Calculated properties

We ran N12 on a neutral vacancy on the gold sublattice in AuAl [P4/nmm] (Al-rich limit, 32-atom supercell) (remark: doubtful: it includes the strain energy of another functional's geometry) and found that its ΔE_f is 0.89 eV.

We ran PET-OMAD-S (machine-learned potential) on CdSbP [C2] and found that its E_f is 0.00 eV/atom.

We ran r²SCAN on Hf2Nb2CN2 [Imm2] and found that its E_f is -1.20 eV/atom.

We ran r²SCAN on Rh substituting for Ge in Ge [P-3m1] (1 in 36) (remark: doubtful: the cell may not be fully relaxed) and found that its ΔV/V (per-atom volumes) is 0.159 %.

We ran r²SCAN on a tantalum-for-indium substitution in monoclinic In2Ge2O7 (x_Ta = 25%) (remark: doubtful) and found that its b is 8.809 Å.

When SrPt2GaGe [P4/nmm] is calculated with r²SCAN, the lattice constant a is 4.359 Å and the unit-cell parameter c is 10.38 Å.

We ran rev-vdW-DF2 on an indium-for-palladium substitution (site 1 of 3) in Ca2Pd4ZnGe3 [P-4m2] (1 out of 16) and found that its DOS within ~0.4 eV of E_F is 0.483 states/eV per atom.

When α-Cu3V2O8 is calculated with HISS, the calculated largest spacing between adjacent energy levels near the Fermi level is 3.794 eV, the calculated ε(lowest unoccupied) − ε(highest occupied) is 3.794 eV and the highest spin magnetic moment among all atomic sites is 0.800 μ_B. As measured, it has a band gap of 2.18 eV (powder, diffuse reflectance).

When Zn substituting for Si in tetragonal SiS2 [I-42d] (1 in 8) is calculated with r²SCAN, the substitution energy is 3.04 eV.

When Pd7AlGe2(100) [I4/mmm] (4.0 Å thick layer) is calculated with HISS, the calculated energy band gap is 0.00 eV.

When the (100) surface of WPd3 [I4/mmm] (7.7 Å film) is calculated with r²SCAN, the surface energy per unit area is 2.23 J/m².

When the (10-10) surface of D019 WIr3 [P63/mmc] (19.0 Å film) is calculated with r²SCAN+D3(BJ)-ATM, the vacuum work function is 5.08 eV.